{"compound": "wurtzite InN", "system": "ε_[1-100] = -1.5%, uniaxial", "method": "DFT-PBEsol", "volume per atom [Å3/atom]": 15, "measured": "unstrained InN (P63mc): volume 15.39 Å³/atom (diffraction)"}
{"compound": "cubic MgHfIrGa intermetallic", "space_group": "No. 216", "method": "TM", "volume per atom [Å3/atom]": 16}
{"compound": "orthorhombic Cu2BaSi2N", "space_group": "No. 69", "method": "PET-OMAD-S (machine-learned potential)", "volume per atom [Å3/atom]": 16}
{"compound": "Mg6GeO8", "space_group": "Fm-3m", "system": "-4.5% biaxial strain in the (001) plane", "method": "DFT (r2SCAN)", "volume per atom [Å3/atom]": 9}